According to HSE06, Na6OTe2 (Fm-3m) has a V/N of 25.0 Å³/atom. According to r²SCAN, CaSn2Te3 (P-3m1) has a V/N of 32.8 Å³/atom. According to vdW-DF-cx, HfV2N (P4/nmm) has a V/N of 12.7 Å³/atom. At the PET-OMat-S (machine-learned potential) level, GaAlN2 (R3m) shows a V/N of 11.2 Å³/atom. At the rev-vdW-DF2 level, KNS3 (R3m) shows a V/N of 23.0 Å³/atom. According to PBEsol+SOC, BaSrAg2P2 (P-3m1) (-2.4% biaxial strain in the (0001) plane) has a V/N of 23.1 Å³/atom. At the MACE-MPA-0 (machine-learned potential) level, Ti2VMoN2 (Imm2) (uniaxial [001] strain of -2%) shows a V/N of 11.8 Å³/atom. According to MACE-MPA-0 (machine-learned potential), Ba2AuP (Fm-3m) (biaxial ε∥ = -0.75%, (111) plane) has a V/N of 31.1 Å³/atom. At the vdW-DF-cx level, Ti3MoCu2 (P-3m1) shows a V/N of 14.5 Å³/atom. At the HSE06 level, zincblende CdTe (F-43m) shows a V/N of 35.3 Å³/atom. Measurements on CdTe (F-43m) find a volume of 34.01 Å³/atom (diffraction). According to LDA, La2Ni3Ge (P-6m2) has a V/N of 18.9 Å³/atom. At the HISS level, HfZr3Ag2 (P4mm) shows a V/N of 21.3 Å³/atom. According to PBEsol, Zn6SeS5 (P31m) has a V/N of 19.7 Å³/atom. At the HSE06 level, Mg2CdHgZn2Te6 (P2) (-2.4% biaxial strain in the (001) plane) shows a V/N of 28.3 Å³/atom. At the MACE-MPA-0 (machine-learned potential) level, tetragonal KN3 (I4/mcm) shows a V/N of 17.8 Å³/atom. Measurements on it find a volume of 16.62 Å³/atom (diffraction). According to LDA, 3R-MoSe2 (R3m) has a V/N of 19.7 Å³/atom. According to PBEsol, R-Nb2O5 (uniaxial [001] strain of -1%) has a V/N of 13.8 Å³/atom. When unstrained Nb2O5 (C2/m) is measured, the volume is 14.64 Å³/atom (diffraction). According to LDA, CdZn5S5Se (P3m1) has a V/N of 20.3 Å³/atom. At the PBEsol+U level, CeCuSi (P63/mmc) shows a V/N of 19.1 Å³/atom. Experiment gives CeCuSi (P63/mmc) a volume of 20.44 Å³/atom (diffraction). According to r²SCAN, CsMg4PAs2 (P4/mmm) has a V/N of 26.4 Å³/atom. At the r2SCAN+D3(BJ)-ATM level, Sc3Cu2Zn (P4/mmm) shows a V/N of 17.2 Å³/atom. At the r²SCAN level, YZrF6 (Fm-3m) shows a V/N of 19.7 Å³/atom. At the GFN1-xTB (tight binding) level, Ti5TaN6 (P-3m1) shows a V/N of 8.7 Å³/atom. According to BEEF-vdW, WNbCu3Al3 (P4mm) has a V/N of 14.7 Å³/atom.